Calculated properties

| compound | symmetry | system | functional | remark | result | lab value |
|---|---|---|---|---|---|---|
| MgPt3Ag2 intermetallic | P-3m1, No. 164 | - | MS0 | - | near-Fermi-level density of states (DOS, window half-width ≈ 0.2 eV) 0.345 states/eV per atom | - |
| W5Cu intermetallic | P4/mmm, No. 123 | - | HSE06 | - | near-Fermi-level density of states (DOS, window half-width ≈ 0.2 eV) 0.446 states/eV per atom | - |
| MoPt intermetallic | P4/mmm, No. 123 | - | HSE06 | - | near-Fermi-level density of states (DOS, window half-width ≈ 0.2 eV) 0.565 states/eV per atom; average Fermi velocity 6.511 10⁵ m/s | - |
| Ba3Zn2 intermetallic | P-3m1, No. 164 | - | rSCAN | - | near-Fermi-level density of states (DOS, window half-width ≈ 0.2 eV) 1.134 states/eV per atom | - |
| Nb2Pt intermetallic | I4/mcm, No. 140 | (001) in-plane biaxial strain of +1.6%, no out-of-plane cell relaxation | PBEsol | - | near-Fermi-level density of states (DOS, window half-width ≈ 0.2 eV) 0.955 states/eV per atom; E_strained − E_unstrained 14.00 meV atom⁻¹; ⟨σ_∥⟩ (tension positive) 7.847 GPa | - |
| WZrTe4 (tungsten zirconium telluride) | R3m, No. 160 | - | LDA | - | near-Fermi-level density of states (DOS, window half-width ≈ 0.2 eV) 0.314 states/eV per atom | - |
| Cu3Zn | P4/mmm | - | LDA (VWN) | - | near-Fermi-level density of states (DOS, window half-width ≈ 0.2 eV) 0.294 states/eV per atom; average Fermi velocity 9.695 10⁵ m/s | - |
| hexagonal PtSn | - | (0001) plane strained biaxially by +0.75% | LDA | - | near-Fermi-level density of states (DOS, window half-width ≈ 0.2 eV) 0.383 states/eV per atom; average Fermi velocity 9.484 10⁵ m/s | - |
| CrB-type YSi | Cmcm | - | r2SCAN | - | near-Fermi-level density of states (DOS, window half-width ≈ 0.2 eV) 0.478 states/eV per atom; average Fermi velocity 4.648 10⁵ m/s | - |
| FeNi3 intermetallic | I4/mmm, No. 139 | same cell size and shape as FePd3 | LDA | - | near-Fermi-level density of states (DOS, window half-width ≈ 0.2 eV) 1.377 states/eV per atom; average Fermi velocity 1.966 10⁵ m/s; degree of spin polarisation around E_F -71.80 %; largest atomic spin magnetic moment 3.014 μB | unstrained FeNi3 (Pm-3m): ordered moment = 2.75 μB (for Fe, neutron diffraction) |
| CoInSb | F-43m | - | PBEsol | - | near-Fermi-level density of states (DOS, window half-width ≈ 0.2 eV) 0.639 states/eV per atom; average Fermi velocity 4.928 10⁵ m/s; modulus of rigidity (Hill average) 39.84 GPa; E_Hill 106.2 GPa; elastic stiffness c11 177.0 GPa; elastic stiffness c12 70.74 GPa | - |
| BaY2S3 | P-3m1 | - | TM | - | near-Fermi-level density of states (DOS, window half-width ≈ 0.2 eV) 0.381 states/eV per atom | - |
| PdCoO2 delafossite | - | - | r2SCAN | - | near-Fermi-level density of states (DOS, window half-width ≈ 0.2 eV) 0.127 states/eV per atom; direction-averaged Drude plasma frequency 3.777 eV; in-plane Drude plasma frequency 4.622 eV; orientation-averaged ρλ product 23.24 10⁻¹⁶ Ω m²; ρλ perpendicular to the c-axis 15.52 10⁻¹⁶ Ω m² | plasma energy = 4.13 eV (in the basal plane, Drude-Lorentz fit to infrared conductivity), plasma energy = 4.09 eV (single crystal, in the basal plane, Drude fit to the optical conductivity) |
| In3Ir2Ag intermetallic | P4/mmm, No. 123 | - | AM05 | - | near-Fermi-level density of states (DOS, window half-width ≈ 0.2 eV) 0.372 states/eV per atom | - |
| Y3CuAl3Ge2 (yttrium copper aluminum germanide) | P-62m, No. 189 | - | MS2 | - | near-Fermi-level density of states (DOS, window half-width ≈ 0.2 eV) 0.422 states/eV per atom | - |
| ordered VTa0.5Nb0.5C2 | P2/m, No. 10 | - | PBEsol | - | near-Fermi-level density of states (DOS, window half-width ≈ 0.2 eV) 0.414 states/eV per atom; modulus of rigidity (Hill average) 225.4 GPa; E_Hill 548.3 GPa; Poisson's ratio (Hill) 0.216; polycrystalline longitudinal sound velocity 8.371 km/s; transverse sound velocity v_t of the polycrystalline aggregate 5.036 km/s | - |
| B11 TiAu | P4/nmm | +2.25% shear strain between [110] and [001] | r2SCAN | - | near-Fermi-level density of states (DOS, window half-width ≈ 0.2 eV) 0.498 states/eV per atom; average Fermi velocity 4.386 10⁵ m/s; E_strained − E_unstrained 2.377 meV atom⁻¹; σ_shear 2.056 GPa | - |
| Zr2AgAl | P4/mmm | +1.5% uniaxial strain along [110], other dimensions held | PBEsol | doubtful: the average over energy may be far from the value at the Fermi level itself, and can even change the other way | near-Fermi-level density of states (DOS, window half-width ≈ 0.2 eV) 0.803 states/eV per atom | - |
| AgAlTe2 (silver aluminum telluride) | R-3m, No. 166 | same cell size and shape as InAlTe2 | LDA | - | near-Fermi-level density of states (DOS, window half-width ≈ 0.2 eV) 0.460 states/eV per atom; average Fermi velocity 4.859 10⁵ m/s | - |
| MnP-type PtSi | - | - | AM05+SOC | - | near-Fermi-level density of states (DOS, window half-width ≈ 0.2 eV) 0.252 states/eV per atom | - |
| MoP (molybdenum phosphide) | Pnma, No. 62 | - | PBEsol | - | near-Fermi-level density of states (DOS, window half-width ≈ 0.2 eV) 0.507 states/eV per atom; modulus of rigidity (Hill average) 125.1 GPa; E_Hill 315.9 GPa; relative energy E_rel vs. the WC-type polymorph 87.95 meV atom⁻¹; Poisson's ratio (Hill) 0.263; polycrystalline longitudinal sound velocity 7.230 km/s | - |
| ordered Ga1.5Al0.5NSb | R3m, No. 160 | - | r²SCAN+SOC | doubtful | near-Fermi-level density of states (DOS, window half-width ≈ 0.2 eV) 0.232 states/eV per atom | - |
| Mo2Si3C5 | R3m | - | HSE12 | - | near-Fermi-level density of states (DOS, window half-width ≈ 0.2 eV) 0.257 states/eV per atom | - |
| Sr2CuO4 | I4/mmm | at 8 GPa | r²SCAN+D3(BJ) | - | near-Fermi-level density of states (DOS, window half-width ≈ 0.2 eV) 0.208 states/eV per atom | - |